When ZrGa2-type TiAl2 is calculated with r²SCAN, the mean atomic volume is 15.7 A^3/atom. Experiment gives it a volume of 16.09 Å³/atom (diffraction).

We ran r²SCAN on hexagonal ScNiAl(10-11) surface (space group P-62m, No. 189) (NM calculation) and found that its surface energy σ is 1.77 J m-2.

When rhombohedral Y2Zr2N3 (space group R-3m, No. 166) is calculated with r²SCAN, the modulus of elasticity in shear is 52 GPa and the elastic modulus is 140 GPa.

We ran r²SCAN on orthorhombic ZnBe2S3 (space group Cmc2_1, No. 36) and found that its mean atomic volume is 16.0 A^3/atom.